First-principles data

HSE06@PBE predicts that MoSeS in P3̄m1, No. 164 (-0.5% [112̄0] uniaxial strain) has a theoretical direct band gap of 1.207 eV.
GGA-PBEsol predicts that Fe₂GaP in P2₁, No. 4 ((001) in-plane biaxial strain of +4.5%, no out-of-plane cell relaxation) has a D(E) averaged from about 0.2 eV below to about 0.2 eV above E_F of 0.745 states/eV per atom, a spin polarization near the Fermi level of -69.53 %, a largest atomic spin magnetic moment of 1.209 μB, a strain energy per atom of 47.03 meV per atom and an average in-plane normal stress (+ tensile, − compressive) of 13.24 GPa.
Measurements on Si2N2O (Cmc21) at ambient pressure find a volume of 11.76 Å³/atom (diffraction). GGA-PBEsol gives Si₂N₂O in Cmc2₁, No. 36 (under 16 GPa pressure) a mean atomic volume of 10.3 A^3/atom.
r²SCAN predicts that SiTa in I-4m2 has a mean atomic volume of 16.7 A^3/atom.
GGA-PBE predicts that LuScTa₂O₈ in P2, No. 3 (+2.25% [001] uniaxial strain, lateral dimensions fixed) has a hole effective mass m_h* harmonically averaged over directions of 2.422 m0, a strain energy per atom of 5.001 meV per atom and a uniaxial stress (tension positive) of 6.135 GPa.
CHGNet 0.3.0 (machine-learned potential) gives 2H-LiNbS₂ (-1.2% [112̄0] uniaxial strain) a lowest q = 0 optical phonon frequency ν_opt (minus sign if imaginary) of 33.26 cm-1.
r²SCANh predicts that ordered PbS₀.₂₅Se₀.₇₅ in P6̄m2, No. 187 has a theoretical direct band gap of 1.919 eV.
LDA gives Fe2PtNi in Pmmm (on the lattice of Fe2PtPd) a D(E) averaged from about 0.2 eV below to about 0.2 eV above E_F of 0.729 states/eV per atom, an average Fermi velocity of 3.617 10⁵ m/s, a spin polarization near the Fermi level of -43.92 % and a largest atomic spin magnetic moment of 2.655 μB.
LDA predicts that PbSi5Ge4C2 in Cm (+1.5% biaxial strain in the (001) plane, other dimensions held) has a theoretical bandgap of 0.00 eV.
GGA-PBEsol gives cubic perovskite SrFeO₃ (nonmagnetic calculation) (remark: doubtful) a D(E) averaged from about 0.4 eV below to about 0.4 eV above E_F of 1.200 states/eV per atom.
GGA-PBE predicts that Ga₂BAs₃ in Imm2, No. 44 ((010) biaxial strain, ε = -2%) has a maximum distance from As to its first-shell neighbors of 2.474 Å and an out-of-plane strain normal to (010) of 1.022 %.
GGA-PBE gives a two-dimensional structure of ZrPtS₄ (remark: without LO-TO splitting) a maximum zone-center phonon frequency (no LO-TO splitting) of 321 cm-1.